According to r2SCAN+rVV10, SrTeSe3 (space group Pnma) has a modulus of elasticity in shear of 25.8 GPa, a Young's modulus (Y) of 66.2 GPa, a Poisson's coefficient ν of 0.28, a mass per unit volume of 5.58 g/cm3, a modulus of hydrostatic compression of 50.3 GPa and an A^U of 0.60.

At the r2SCAN level, Ca3Ni4Si2 (space group C2/m) shows a modulus of elasticity in shear of 34.9 GPa, a Young's modulus (Y) of 91.2 GPa, a Poisson's coefficient ν of 0.31, a mass per unit volume of 4.29 g/cm3, a modulus of hydrostatic compression of 77.2 GPa and an A^U of 1.6.

At the r2SCAN level, MgIn2(BO3)2 (space group P-1) shows a modulus of elasticity in shear of 39.9 GPa, a Young's modulus (Y) of 105 GPa, a Poisson's coefficient ν of 0.31, a mass per unit volume of 4.70 g/cm3, a modulus of hydrostatic compression of 77.7 GPa and an A^U of 2.0.

At the r2SCAN level, Nb4SnC2As (space group P-6m2) shows a modulus of elasticity in shear of 93.6 GPa, a Young's modulus (Y) of 241 GPa, a Poisson's coefficient ν of 0.29, a mass per unit volume of 8.07 g/cm3, a modulus of hydrostatic compression of 185 GPa and an A^U of 0.54.

At the r2SCAN level, Cu2ZnSiS4 (space group Pc) shows a modulus of elasticity in shear of 38.6 GPa, a Young's modulus (Y) of 101 GPa, a Poisson's coefficient ν of 0.30, a mass per unit volume of 4.04 g/cm3, a modulus of hydrostatic compression of 85.8 GPa and an A^U of 0.25. In experiments on Cu2ZnSiS4 (orthorhombic, Pmn21), the density is 3.94 g/cm³.

At the r2SCAN level, La2PdPt3Ge4 (space group P-4m2) shows a modulus of elasticity in shear of 43.6 GPa, a Young's modulus (Y) of 118 GPa, a Poisson's coefficient ν of 0.35, a mass per unit volume of 10.8 g/cm3, a modulus of hydrostatic compression of 133 GPa and an A^U of 0.56.

According to r2SCAN+rVV10, Bi(NO3)(SeO3) (space group C2/c) has a modulus of elasticity in shear of 18.6 GPa, a Young's modulus (Y) of 47.7 GPa, a Poisson's coefficient ν of 0.29, a mass per unit volume of 5.45 g/cm3, a modulus of hydrostatic compression of 33.9 GPa and an A^U of 1.6.

At the r2SCAN level, Ba2MgIn3Sn4 (space group P-4m2) shows a modulus of elasticity in shear of 13.2 GPa, a Young's modulus (Y) of 35.6 GPa, a Poisson's coefficient ν of 0.35, a mass per unit volume of 5.95 g/cm3, a modulus of hydrostatic compression of 40.6 GPa and an A^U of 1.6.

At the r2SCAN+rVV10 level, C12H16Br2CuN4O2 (space group P-1) shows a modulus of elasticity in shear of 6.0 GPa, a Young's modulus (Y) of 15.6 GPa, a Poisson's coefficient ν of 0.30, a mass per unit volume of 2.11 g/cm3, a modulus of hydrostatic compression of 12.5 GPa and an A^U of 1.4.

At the r2SCAN level, Sc2Rh4Pt2B (space group I4/mmm) shows a modulus of elasticity in shear of 94.5 GPa, a Young's modulus (Y) of 248 GPa, a Poisson's coefficient ν of 0.31, a mass per unit volume of 11.6 g/cm3, a modulus of hydrostatic compression of 218 GPa and an A^U of 0.06.

At the r2SCAN level, FeCoB (space group Pmma) shows a modulus of elasticity in shear of 154 GPa, a Young's modulus (Y) of 383 GPa, a Poisson's coefficient ν of 0.25, a mass per unit volume of 7.68 g/cm3, a modulus of hydrostatic compression of 250 GPa and an A^U of 0.33.

At the r2SCAN+U level, Ag2Co2F7 (space group I4_1/amd) shows a modulus of elasticity in shear of 30.7 GPa, a Young's modulus (Y) of 83.0 GPa, a Poisson's coefficient ν of 0.35, a mass per unit volume of 5.45 g/cm3, a modulus of hydrostatic compression of 93.4 GPa and an A^U of 0.17.

According to r2SCAN+rVV10, Cs3Bi2Br9 perovskite has a modulus of elasticity in shear of 8.3 GPa, a Young's modulus (Y) of 21.1 GPa, a Poisson's coefficient ν of 0.28, a mass per unit volume of 4.82 g/cm3, a modulus of hydrostatic compression of 15.8 GPa and an A^U of 0.04. Experiment gives it a density of 4.65 g/cm³ and a bulk modulus of 12.3 GPa (powder).

According to r2SCAN, Mg2TiTaN4 (space group P2/m) has a modulus of elasticity in shear of 168 GPa, a Young's modulus (Y) of 402 GPa, a Poisson's coefficient ν of 0.20, a mass per unit volume of 6.85 g/cm3, a modulus of hydrostatic compression of 223 GPa and an A^U of 0.21.

At the r2SCAN level, ZrNbV2Ge2 (space group P4mm) shows a modulus of elasticity in shear of 73.3 GPa, a Young's modulus (Y) of 190 GPa, a Poisson's coefficient ν of 0.30, a mass per unit volume of 7.39 g/cm3, a modulus of hydrostatic compression of 156 GPa and an A^U of 3.7.

At the r2SCAN+U+rVV10 level, Mn(H2PO4)2·4H2O (space group P-1) shows a modulus of elasticity in shear of 13.1 GPa, a Young's modulus (Y) of 34.9 GPa, a Poisson's coefficient ν of 0.33, a mass per unit volume of 2.24 g/cm3, a modulus of hydrostatic compression of 33.0 GPa and an A^U of 1.4.

At the r2SCAN level, Ni2PdZn8 (space group C2/m) shows a modulus of elasticity in shear of 47.2 GPa, a Young's modulus (Y) of 127 GPa, a Poisson's coefficient ν of 0.34, a mass per unit volume of 8.66 g/cm3, a modulus of hydrostatic compression of 131 GPa and an A^U of 2.4.

At the r2SCAN level, La5Cu2Ge (space group I4/mcm) shows a modulus of elasticity in shear of 16.1 GPa, a Young's modulus (Y) of 43.1 GPa, a Poisson's coefficient ν of 0.34, a mass per unit volume of 6.70 g/cm3, a modulus of hydrostatic compression of 44.5 GPa and an A^U of 0.05.

According to r2SCAN, Ti3Ni4Al2 (space group P-3m1) has a modulus of elasticity in shear of 57.1 GPa, a Young's modulus (Y) of 154 GPa, a Poisson's coefficient ν of 0.35, a mass per unit volume of 6.16 g/cm3, a modulus of hydrostatic compression of 165 GPa and an A^U of 2.8.

At the r2SCAN level, half-Heusler MnIrSb shows a modulus of elasticity in shear of 45.0 GPa, a Young's modulus (Y) of 122 GPa, a Poisson's coefficient ν of 0.35, a mass per unit volume of 10.7 g/cm3, a modulus of hydrostatic compression of 138 GPa and an A^U of 0.07.

At the r2SCAN level, BaZn2(PO4)2 (space group P2_1/c) shows a modulus of elasticity in shear of 23.5 GPa, a Young's modulus (Y) of 62.5 GPa, a Poisson's coefficient ν of 0.33, a mass per unit volume of 3.96 g/cm3, a modulus of hydrostatic compression of 60.8 GPa and an A^U of 0.84.

According to r2SCAN+U, Sr3FeMoO7 (space group I4mm) has a modulus of elasticity in shear of 66.0 GPa, a Young's modulus (Y) of 169 GPa, a Poisson's coefficient ν of 0.28, a mass per unit volume of 5.40 g/cm3, a modulus of hydrostatic compression of 128 GPa and an A^U of 0.24.

According to r2SCAN+rVV10, Rb2Ba6Sb5HO (space group I4/mcm) has a modulus of elasticity in shear of 17.0 GPa, a Young's modulus (Y) of 42.4 GPa, a Poisson's coefficient ν of 0.25, a mass per unit volume of 4.93 g/cm3, a modulus of hydrostatic compression of 27.5 GPa and an A^U of 0.15.

At the r2SCAN level, Y2HfTaN4 (space group P2/m) shows a modulus of elasticity in shear of 162 GPa, a Young's modulus (Y) of 395 GPa, a Poisson's coefficient ν of 0.22, a mass per unit volume of 9.85 g/cm3, a modulus of hydrostatic compression of 237 GPa and an A^U of 0.16.